{"compound": "K4PdP2S8", "space_group": "P-1", "system": "N substituting for S (site 4 of 4), 1 in 16", "method": "hybrid DFT (HSE06)", "theoretical widest band gap in the vicinity of the Fermi level [eV]": 1.962, "theoretical E_LUMO − E_HOMO [eV]": 1.962, "cell spin magnetic moment [μB]": 1, "largest on-site spin moment [μB]": 0.492}
{"compound": "MgBi2O6", "space_group": "P42/mnm", "system": "In substituting for Mg, 12.5% In", "method": "hybrid DFT (HSE06)", "theoretical widest band gap in the vicinity of the Fermi level [eV]": 0.933, "theoretical E_LUMO − E_HOMO [eV]": 0.000, "experiment": "MgBi2O6 (P42/mnm): optical gap 1.8 eV (at an unstated temperature, on a degenerate n-type polycrystal)"}
{"compound": "Sr3In2P4", "space_group": "Pnnm", "system": "Tl substituting for In, 25% Tl", "method": "B3PW91", "theoretical widest band gap in the vicinity of the Fermi level [eV]": 1.507, "theoretical E_LUMO − E_HOMO [eV]": 1.507}
{"compound": "SrVP₂O₈", "space_group": "C2/m", "system": "nitrogen substituting for oxygen (site 2 of 3), sublattice concentration 1/24", "method": "hybrid DFT (HSE06)", "remark": "doubtful", "theoretical widest band gap in the vicinity of the Fermi level [eV]": 1.491}
{"compound": "ZrSSe", "space_group": "Pmn2₁", "method": "HSE06+D3(BJ)", "theoretical widest band gap in the vicinity of the Fermi level [eV]": 1.082, "theoretical E_LUMO − E_HOMO [eV]": 1.082, "experiment": "ZrSSe (alloy, P-3m1): band gap 1.32 eV (optical absorption)"}
{"compound": "CaSnN₂", "space_group": "I4̄2d", "system": "neutral nitrogen monovacancy, supercell size: 32 atoms", "method": "hybrid DFT (HSE06)", "theoretical widest band gap in the vicinity of the Fermi level [eV]": 1.697, "theoretical E_LUMO − E_HOMO [eV]": 0.000, "experiment": "undoped CaSnN2 (R-3m): band gap 2.3 eV (UV-vis diffuse reflectance)"}
{"compound": "wurtzite cadmium telluride", "space_group": "P6₃mc", "system": "zinc substituting for cadmium, sublattice concentration 1/18", "method": "hybrid DFT (HSE06)", "theoretical widest band gap in the vicinity of the Fermi level [eV]": 1.632, "theoretical E_LUMO − E_HOMO [eV]": 1.632, "experiment": "CdTe (P63mc): band gap 1.47 eV (film, UV-Vis absorption)"}
{"compound": "CdZn₃Te₄", "space_group": "P4̄m2", "method": "DFT (r2SCAN)", "theoretical widest band gap in the vicinity of the Fermi level [eV]": 1.537, "theoretical E_LUMO − E_HOMO [eV]": 1.537}
{"compound": "thortveitite-type scandium pyrogermanate", "space_group": "C2/m", "system": "tin substituting for germanium, sublattice concentration 1/6", "method": "DD-r²SCANH", "theoretical widest band gap in the vicinity of the Fermi level [eV]": 7.302, "theoretical E_LUMO − E_HOMO [eV]": 7.302}
{"compound": "SbBO₃", "system": "titanium substituting for antimony in a sheet, sublattice concentration 1/6", "method": "HISS", "theoretical widest band gap in the vicinity of the Fermi level [eV]": 4.655, "theoretical E_LUMO − E_HOMO [eV]": 4.655, "cell spin magnetic moment [μB]": 1, "largest on-site spin moment [μB]": 0.694}
{"compound": "Cu₂InGaSe₂Te₂", "space_group": "C2", "system": "arsenic substituting for tellurium, with 12.5% arsenic", "method": "hybrid DFT (HSE06)", "theoretical widest band gap in the vicinity of the Fermi level [eV]": 0.874, "theoretical E_LUMO − E_HOMO [eV]": 0.000}
{"compound": "BaAu2P4", "space_group": "Fddd", "method": "DFT (PBEsol)", "theoretical widest band gap in the vicinity of the Fermi level [eV]": 0.229, "theoretical E_LUMO − E_HOMO [eV]": 0.229}